Q: What does the study of doping limits (r2SCAN, against HSE06's band edges) give for wurtsalt ZnZrN<sub>2</sub>?
A: The p-type Fermi-level pinning energy above the valence-band maximum is 1.19 eV, the n-type Fermi-level limit below E<sub>C</sub> is 1.01 eV and the minimum of the electron and hole doping limits is 1.01 eV.

Q: What does learned potential, on a structure that it relaxed and DFT didn't give for Nb<sub>11</sub>Co<sub>10</sub>Au<sub>4</sub>Hg<sub>4</sub>Sn<sub>11</sub> (001) (Amm2, #38)?
A: The E<sub>ads</sub>(O) from an ML potential on its own relaxed geometry without DFT relaxation is 2.89 eV, the OOH adsorption energy from a machine learning potential (structure relaxed with that potential, not DFT) is 4.85 eV and the MLIP adsorption energy of O relative to that of OOH (MLIP-relaxed structure, no DFT relaxation) is -1.96 eV.

Task: estimate the r2SCAN+rVV10 result for LiBa<sub>4</sub>BiTe<sub>3</sub> (011) (Pnma, #62).
Answer: E<sub>surf</sub> 0.58 J m-2

Task: estimate the the study of doping limits (r2SCAN, against HSE06's band edges) result for CsYTe<sub>2</sub> (R-3m, #166).
Answer: p-type Fermi-level pinning energy above the valence-band maximum -0.50 eV, n-type Fermi-level limit below E<sub>C</sub> -0.80 eV and max(n-type doping limit below CBM, p-type doping limit above VBM) -0.50 eV

Q: What does r2SCAN give for Mn<sub>7</sub>Pt<sub>24</sub>Bi (Pm-3m, #221)?
A: The mean atomic volume is 15.3 Å^3/atom.

Task: estimate the r2SCAN+rVV10 result for SrIr<sub>3</sub>GaAl<sub>2</sub> (P4/nmm, #129).
Answer: G 56 GPa and Young's modulus E 133 GPa

Q: What does r2SCANh give for NaSr<sub>23</sub>MnW<sub>7</sub>N<sub>32</sub> (Cm, #8)?
A: The mean atomic volume is 18.9 Å^3/atom.

Q: What does r2SCAN give for BaNi<sub>5</sub>Ga<sub>3</sub> (P-6m2, #187)?
A: The E<sub>f</sub> is -0.31 eV/atom.

Task: estimate the r2SCAN+rVV10 result for CsHf6Te2Se2 (P4mm).
Answer: bulk modulus K 49 GPa

Q: What does r2SCAN give for Ac<sub>2</sub>Pd<sub>2</sub>O<sub>7</sub> (Fd-3m, #227)?
A: The calculated density is 8.38 g/cm^3, the E<sub>compound</sub> − E<sub>competing</sub> phases is 82 meV/atom and the energy of cohesion is 5.11 eV/atom.

Task: estimate the r2SCAN result for YCo<sub>4</sub>Al (Cmmm, #65).
Answer: magnetic moment 0.00 μB/atom
Experiment gives YCo4Al (alloy, P6/mmm) a saturation moment per atom of 0.7 μB (4 K, magnetisation to 9 T).

Task: estimate the G0W0@r2SCAN (with r2SCAN's spin-orbit coupling added) result for Ag<sub>2</sub>HgSnTeS<sub>3</sub> (Cm, #8).
Answer: calculated minimum direct band gap (G0W0+SOC) 0.55 eV and calculated offset of the smallest direct gap above the band gap in G0W0 with SOC 0.00 eV

Q: What does r2SCAN give for Hf3ZrC4 (R-3m)?
A: The mean atomic volume is 12.6 Å^3/atom.

Task: estimate the r2SCAN result for CsScTe<sub>2</sub> (10-17) (R-3m, #166).
Answer: E<sub>surf</sub> 0.27 J m-2

Task: estimate the PET-OMat corrected by r2SCAN, by classical dynamics result for Tm3Bi13O24 (P1) (remark: from a line fitted to a curved Arrhenius plot).
Answer: Arrhenius activation energy of oxygen diffusivity with 2% of oxygen sites unoccupied from MD simulations using a DFT-corrected machine-learning potential 0.63 eV

Q: What does r2SCAN give for Cu3GaAl8O15 (P1)?
A: The E<sub>f</sub> is -2.71 eV/atom.

Q: What does PBEsol give for Zr<sub>8</sub>AgAl<sub>2</sub>Pb<sub>4</sub>N<sub>4</sub> (Pm, #6)?
A: The G is 42 GPa and the Young's modulus E is 110 GPa.

Task: estimate the r2SCAN result for Hg2Ni2O7 (Fd-3m).
Answer: G 72 GPa and Young's modulus E 192 GPa

Q: What does r2SCAN give for Ta2WAu (P4/nmm)?
A: The E<sub>f</sub> is -0.13 eV/atom.

Task: estimate the RPBE result for the (110) surface of CdZn7Se8 (F-43m).
Answer: E<sub>ads</sub>(H) from RPBE 1.42 eV

Task: estimate the the study of doping limits (r2SCAN+rVV10, against HSE06's band edges) result for ordered In<sub>0.5</sub>Ga<sub>0.5</sub>Te (Pbca, #61).
Answer: p-type Fermi-level pinning energy above the valence-band maximum -0.87 eV and n-type Fermi-level limit below E<sub>C</sub> -0.08 eV

Q: What does r2SCAN give for CsLaTaNbO7 (Cm)?
A: The G is 42 GPa and the Young's modulus E is 106 GPa.

Task: estimate the HSE06 result for Gd2Cr3O12 (C2/c).
Answer: calculated bandgap 3.53 eV

Task: estimate the r2SCAN+U+rVV10 result for the (010) surface of ZnMoO4 (P2/c).
Answer: E<sub>surf</sub> 0.62 J m-2